DFT results

Formula & Symmetry & System & Method & Remark & Result & expt. \\
\hline
ScAlN$_{2}$ (scandium aluminum nitride) & P4/mmm, No. 123 & +3.6% uniaxial strain along [110] & GGA-PBEsol & - & average transverse strain -0.782 % & - \\
B2 cobalt monoaluminide & - & - & DFT-LDA & - & density of states N(E) averaged over approximately E$_{F}$ ± 0.2 eV 0.432 states/eV per atom; mean Fermi speed 3.239 10⁵ m/s & - \\
NaTl-type lithium aluminide & - & -1% biaxial strain in the (001) plane & GGA-PBEsol & - & density 1.800 g/cc; mean nearest-neighbor separation 2.729 Å; shortest center-to-vertex distance in the Al coordination polyhedron 2.729 Å; distance from aluminum to the furthest atom in its first coordination sphere 2.729 Å; out-of-plane strain ε$_{⊥}$ for the (001) orientation 1.175 % & unstrained LiAl (δ, cubic, Fd-3m): density = 1.725 g/cm³ \\
CdPb$_{2}$STe$_{2}$ & P-3m1, No. 164 & - & GGA-PBEsol & - & bulk elastic modulus 53 GPa & - \\
B2 RuSc & Pm-3m, No. 221 & - & PBE+SOC & - & calculated E$_{g}$ 0.00 eV & - \\
CoPtO$_{2}$ delafossite & - & - & GGA-PBEsol & - & ΔH$_{f}$ -0.94 eV/atom & - \\
β-Pd$_{3}$Mg & - & - & SevenNet-0 (machine-learned potential) & - & ΔH$_{f}$ -0.49 eV/atom & - \\
rocksalt strontium monoselenide & - & - & DFT-LDA & without LO-TO splitting & highest-frequency Γ mode without LO–TO splitting 143 1/cm & zone-centre TO phonon = 141 cm⁻¹ \\
Sc2Ge & P63/mmc & - & GGA-PBEsol & - & minimum optical phonon frequency ω$_{min}$ at the Γ point (imaginary modes negative) 119.2 1/cm & - \\
NaH (sodium hydride) & Fm-3m, No. 225 & - & HSE06@PBE & - & calculated E$_{g}$ 4.87 eV & - \\
xenotime yttrium orthophosphate & I4$_{1}$/amd, No. 141 & - & GGA-PBE & - & calculated lowest direct band-gap energy E$_{dir}$ 5.988 eV & optical gap = 8.55 eV (powder, 7 K, exciton peak in VUV luminescence excitation spectrum) \\
4H-ZnS & P63mc & started as P63mc & GGA-PBEsol & without LO-TO splitting & highest-frequency Γ mode without LO–TO splitting 338 1/cm & ZnS (F-43m): highest zone-centre phonon = 277 cm⁻¹ (Raman scattering at room temperature) \\
Sc$_{2}$AlN$_{3}$ (scandium aluminum nitride) & I4/mmm, No. 139 & - & optB88-vdW & - & calculated E$_{g}$ 0.30 eV & - \\
Ga$_{3}$P$_{2}$Sb & Imm2, No. 44 & on the lattice of In3P2Sb & DFT-LDA & - & calculated E$_{g}$ 0.00 eV & Ga3P2Sb (alloy, F-43m): band gap = 1.7 eV (film, spectroscopic ellipsometry) \\
In$_{3}$P$_{2}$As & P3m1, No. 156 & - & PET-OMAD-S (machine-learned potential) & - & stiffness matrix element C44 25.28 GPa; Hill-averaged Poisson ratio 0.293; estimated Vickers hardness (empirical correlation) 4.433 GPa; longitudinal acoustic velocity (polycrystalline average) 4.454 km s⁻¹; polycrystalline shear wave velocity 2.409 km s⁻¹; Debye temperature (elastic) 269.0 K & - \\
ScGaN$_{2}$ (scandium gallium nitride) & P-4m2, No. 115 & - & GGA-PBE & - & ΔH$_{f}$ -0.96 eV/atom & - \\
LiPN2 & I-42d & +2% uniaxial strain along [100], other dimensions held & r²SCAN & - & energy difference ΔE with respect to the unstrained lattice 3.093 meV per atom; uniaxial stress σ (positive in tension) 5.588 GPa & - \\
cubic zirconium monocarbide & - & - & r²SCAN & - & electron-phonon resistivity at 300 K 18.1 μΩ-cm & resistivity = 42 μΩ cm (298 K) \\
cubic perovskite caesium cadmium fluoride & - & +2% biaxial strain in the (001) plane & DFT-LDA & - & V/N 17.3 Å³/atom & - \\
B3 zinc(II) oxide & - & -3% biaxial strain in the (111) plane & GW (G0W0 from PBE) & - & calculated E$_{g}$ 1.81 eV & unstrained ZnO (zinc blende, F-43m): band gap = 3.27 eV \\
CdGeN$_{2}$ (cadmium germanium nitride) & R3m, No. 160 & - & GGA-PBEsol & - & density 6.565 g/cc; mean nearest-neighbor separation 1.925 Å; lattice parameter a 3.293 Å; c-axis lattice parameter 17.22 Å; ⟨d$_{NN}$⟩ (Cd site, 4-fold coordination) 2.185 Å & - \\
rock-salt RbCl & Fm-3m & - & GGA-PBE & - & Hill-averaged Poisson ratio 0.272; longitudinal acoustic velocity (polycrystalline average) 3.026 km s⁻¹; polycrystalline shear wave velocity 1.694 km s⁻¹; Debye temperature (elastic) 167.7 K & Poisson's ratio = 0.297 (isotropic average of measured elastic constants), longitudinal speed of sound = 3.09 km/s (B1, polycrystal), transverse speed of sound = 1.62 km/s (B1, polycrystal), Debye temperature = 157 K (NaCl type, diffraction, from X-ray Debye-Waller factors) \\
MgHgS2 & P-4m2 & -3% uniaxial strain along [001], other dimensions held & revPBE & - & calculated lowest direct band-gap energy E$_{dir}$ 1.367 eV & - \\
YScIn2N4 & R3m & - & r²SCAN & - & calculated E$_{g}$ 1.55 eV & - \\